{"formula": "Sn₂Zn₄SiGeN₈", "sg": "P1", "case": "-3% biaxial strain in (001), no Poisson relaxation", "xc": "PBE0@PBE", "calculated VBM–CBM gap [eV]": 3.41}
{"formula": "MgSiP₂", "sg": "Pna2₁", "lab value": "MgSiP2 (chalcopyrite, I-42d): band gap = 2.03 eV", "xc": "DFT-PBE", "calculated VBM–CBM gap [eV]": 1.84}
{"formula": "Nb₂Mo₂Se₃Te₅", "case": "two-dimensional crystal", "xc": "DFT-PBE", "calculated VBM–CBM gap [eV]": 0.00}
{"formula": "CdPb₃Te₄", "sg": "P4/mmm", "xc": "HSEsol", "remark": "doubtful: so small a gap may close between the k-points", "calculated VBM–CBM gap [eV]": 0.05}
{"formula": "HfSSe", "sg": "P3m1", "xc": "PBE0", "calculated VBM–CBM gap [eV]": 1.96}
{"formula": "GeBiSbTe4", "sg": "I-4m2", "lab value": "GeBiSbTe4 (trigonal, R-3m): band gap = 0.2 eV", "xc": "LAK", "calculated VBM–CBM gap [eV]": 0.00}
{"formula": "AlSc₅N₆", "sg": "R3", "xc": "HSEsol", "calculated VBM–CBM gap [eV]": 1.79}
{"formula": "Ga₂MgSiO₆", "sg": "P-6m2", "case": "at p = 4.5 GPa", "xc": "HSE03", "calculated VBM–CBM gap [eV]": 1.85}
{"formula": "Ga₃Al₂N₅", "sg": "R3m", "lab value": "Al0.4Ga0.6N (alloy, wurtzite, P63mc): band gap = 4.22 eV (film, 295 K, optical transmission)", "xc": "DFT-PBEsol", "calculated VBM–CBM gap [eV]": 2.29}
{"formula": "WFe₂", "sg": "P6₃/mmc", "xc": "DFT-r2SCAN", "calculated VBM–CBM gap [eV]": 0.00}
{"formula": "Al₂SeS", "case": "two-dimensional crystal, fixed Ga₂SeS cell", "xc": "DFT-HSE06", "calculated VBM–CBM gap [eV]": 2.82}
{"formula": "GaInN₂", "sg": "R3m", "lab value": "In0.5Ga0.5N (alloy, wurtzite, P63mc): band gap = 1.75 eV (film, 295 K, optical absorption)", "xc": "r2SCAN+D3(BJ)", "calculated VBM–CBM gap [eV]": 0.40}
{"formula": "cinnabar-type HgSe", "sg": "P3₁21", "lab value": "HgSe (F-43m): band gap = 0.0 eV (zero-gap material)", "xc": "DFT (LDA)", "calculated VBM–CBM gap [eV]": 0.52}
{"formula": "GaInSe₂", "sg": "R3m", "xc": "GW (G₀W₀@PBEsol)", "calculated VBM–CBM gap [eV]": 1.05}
{"formula": "MnFe2", "sg": "P-3m1", "case": "-1.5% biaxial strain in the (10-10) plane", "xc": "revTPSS", "calculated VBM–CBM gap [eV]": 0.00}
{"formula": "SnPbI₆", "case": "two-dimensional crystal, biaxially strained in plane by +4.8%", "xc": "HSE06+D3(BJ)", "calculated VBM–CBM gap [eV]": 1.91}